* Ag2PbGeTe4 (space group Ama2), -2.4% biaxial strain in the (001) plane, other dimensions held: AM05 computed energy gap 0.3 eV
* ScAl3O6 (space group #8), +1.2% equibiaxial strain in (100): WC computed energy gap 4.1 eV
* ordered Al0.75Ga0.25N (space group #221), +2.25% equibiaxial strain in (001): GW (G0W0@PBEsol) computed energy gap 3.0 eV; vs lab value: Al0.75Ga0.25N (alloy, wurtzite, P63mc): band gap 5.25 eV (film, 300 K, deep-UV photoluminescence)
* Cu2In (space group P63/mmc), on the lattice of Au2In: vdW-DF-C09 computed energy gap 0.0 eV
* WPtS4 (space group #187), +2% equibiaxial strain in (0001): r2SCAN+rVV10 computed energy gap 0.0 eV
* CdAl4O7 (space group #15), uniaxial [100] strain of +2.4%: WC computed energy gap 3.1 eV
* In5PAs4 (space group Cm): PBE+SOC computed energy gap 0.0 eV
* Sb2SeTe2, sheet: GGA-PBE computed energy gap 0.8 eV
* lanthanum oxyiodide (space group #129): HSE06@PBE computed energy gap 5.1 eV; vs lab value: band gap 4.82 eV (powder, diffuse reflectance)
* strontium hydride fluoride (space group #216): GGA-PBE computed energy gap 4.6 eV
* LiSi2N3 (space group Cmc21), +2.25% shear strain between [100] and [001]: HSE06@PBE computed energy gap 6.5 eV; vs lab value: unstrained LiSi2N3 (Cmc21): band gap 6.4 eV (powder)
* Ba2SnTiO6 (space group P4/mmm): PBE0 computed energy gap 4.1 eV
* In3GaSe3S (space group P3m1), +2.25% biaxial strain in the (0001) plane: PBE+D3(BJ) (remark: doubtful: the gap is so narrow that the bands may be crossed or inverted) computed energy gap 0.1 eV
* SrCu2As2 (space group P-3m1): optB88-vdW computed energy gap 0.0 eV; vs lab value: SrCu2As2 (I4/mmm): band gap 0 eV (a metal, no gap)
* GeSi2N4 (space group #6): r2SCAN+D3(BJ) computed energy gap 3.9 eV
* Ba2ZrTiO6 (space group #225), at 5 GPa: B3LYP computed energy gap 4.2 eV; vs lab value: Ba2ZrTiO6 (alloy, Pm-3m) at ambient pressure: band gap 3.3 eV (diffuse reflectance)
* Hf2ZrTaO8 (space group #38), uniaxial [010] strain of -1.5%: GGA-PBEsol computed energy gap 0.0 eV
* ordered In0.5Al0.5Sb (space group #115): GW (G0W0@PBE) computed energy gap 1.1 eV
* indium monosulfide, nanosheet, keeping the InSe lattice: HSE06@PBE computed energy gap 2.0 eV
* NbMoSe2Te2, nanosheet: r2SCAN+rVV10 computed energy gap 0.0 eV
* RbInS2 (space group #122), at 3 GPa: HSE06@PBE computed energy gap 2.8 eV
* HfZrTa3NbC6 (space group Cm), +0.75% uniaxial strain along [001]: r2SCAN+rVV10 computed energy gap 0.0 eV
* Ga6PAs5 (space group #8): GW (G0W0@PBE) computed energy gap 1.1 eV
* NaYBi6 (space group P4/mmm): GGA-PBE computed energy gap 0.0 eV
* SrGeTeS6 (space group #162): GGA-PBEsol computed energy gap 0.0 eV
* cubic perovskite potassium nickel trifluoride, uniaxial [110] strain of -1.2%: PBE+U computed energy gap 5.2 eV; vs lab value: unstrained KNiF3 (cubic perovskite, Pm-3m): band gap 6.2 eV (approximate value)
* HfSnO4 (space group #115): GGA-PBE computed energy gap 1.8 eV
* ordered Hf0.5Zr0.5O2 (space group #115), uniaxial [110] strain of +1%: HSE06@PBE computed energy gap 6.2 eV
* zirconium diarsenide (space group #62): r²SCAN computed energy gap 0.0 eV
* Cd2PI (space group R3m): PBE+D2 (remark: doubtful: the gap is so narrow that the bands may be crossed or inverted) computed energy gap 0.1 eV
* LaBiAl2O6 (space group #121), uniaxial [100] strain of +0.75%: LAK computed energy gap 3.3 eV
* Sr3SiSe (space group P3m1), at 4 GPa: GLLB-SC computed energy gap 1.6 eV